First-principles data

PbZnSe2 [P3m1] by r²SCAN+rVV10 -> direction-averaged hole mass m_h (harmonic mean) 0.461 m_0
HfGeSi4N8 [F-43m] by PBEsol -> direction-averaged hole mass m_h (harmonic mean) 1.287 m_0, G_Hill 142.8 GPa, aggregate Young's modulus Y (VRH) 363.0 GPa, elastic constant C11 386.1 GPa, elastic constant C12 203.7 GPa
SnGeS2 [Pmn21], +3% [001]/[010] shear strain by LDA -> direction-averaged hole mass m_h (harmonic mean) 0.322 m_0
strontium aluminum hafnium oxide (SrAl2HfO6) [P4/mmm] by PBE -> direction-averaged hole mass m_h (harmonic mean) 0.843 m_0
delafossite CuInO2 by PBEsol (remark: doubtful) -> direction-averaged hole mass m_h (harmonic mean) 3.083 m_0
LiAlO2 [P4mm] by rev-vdW-DF2 (remark: doubtful) -> direction-averaged hole mass m_h (harmonic mean) 1.087 m_0
tungsten molybdenum sulfide (W3MoS8) [P-6m2] by GFN1-xTB (tight binding) (remark: doubtful: it relaxed to a cell whose proportions differ from the given one's by over 8%) -> direction-averaged hole mass m_h (harmonic mean) 0.703 m_0, G_Hill 34.11 GPa, aggregate Young's modulus Y (VRH) 86.29 GPa, elastic constant C11 191.4 GPa, elastic constant C12 39.35 GPa
indium aluminum phosphide (In5AlP6) [P-4m2] by PBE -> direction-averaged hole mass m_h (harmonic mean) 0.153 m_0
cesium lead bromide (CsPbBr3) [Amm2], [010] axis strained uniaxially by +1.2% by PBEsol -> direction-averaged hole mass m_h (harmonic mean) 0.204 m_0, energy difference ΔE with respect to the unstrained lattice 0.469 meV per atom, uniaxial stress (tension positive) 0.349 GPa [observed: unstrained CsPbBr3 (Pnma): hole mass = 0.24 m_e (single crystal, angle-resolved photoelectron spectroscopy)]
GeSe2, 2D form by r²SCAN (remark: doubtful: the gap is so narrow that the bands may be inverted) -> direction-averaged hole mass m_h (harmonic mean) 0.276 m_0
indium gallium aluminum oxide (InGa2AlO6) [R3], [0001] axis strained uniaxially by +3% by PBEsol (remark: doubtful) -> direction-averaged hole mass m_h (harmonic mean) 1.517 m_0
bismuth aluminum oxide (BiAl3O6) [Cm] by LDA (remark: doubtful) -> direction-averaged hole mass m_h (harmonic mean) 3.224 m_0